DFT results

Task: estimate the r2SCAN meta-GGA result for Be3Ir (No. 223).
Answer: volumetric mass density 9.21 g cm⁻³, E_compound − E_competing phases 254 meV per atom and density of states at the Fermi level 0.42 per eV per atom

Q: What does r²SCAN+rVV10 give for WNbCl6F2 (No. 44)?
A: The volumetric mass density is 3.73 g cm⁻³, the E_compound − E_competing phases is 133 meV per atom and the atomization energy per atom is 4.15 eV per atom.

Q: What does r²SCAN+rVV10 give for zinc telluride?
A: The Fröhlich polaron mass for electrons is 0.118 mₑ, the Fröhlich polaron coupling constant αe of conduction-band electrons is 0.24, the Fröhlich polaron binding energy for electrons is 6.1 meV, the hole Fröhlich coupling constant α is 0.49, the Eb of the large hole polaron is 12.8 meV and the average energy of the polar LO modes is 26 meV.

Task: estimate the Boltzmann equation in r²SCAN+rVV10 result for rock-salt lead telluride (temperature: 300).
Answer: r²SCAN+rVV10 κl,avg at T = 300 K 1.77 W/(m K), lattice contribution to the thermal conductivity along the least conducting axis at 300 K, calculated by solving the BTE with the r²SCAN functional 1.77 W/(m K), max/min LTC anisotropy at 300 K (DFT-r2SCAN + BTE) 1.00, mean fractional phonon linewidth at T = 300 K from r²SCAN Boltzmann transport calculations 5.3 % and relative coherence contribution to the lattice thermal conductivity at 300 K (BTE, r2SCAN) 6 %
When it is measured, the thermal conductivity is 2 W/(m K) (300 K).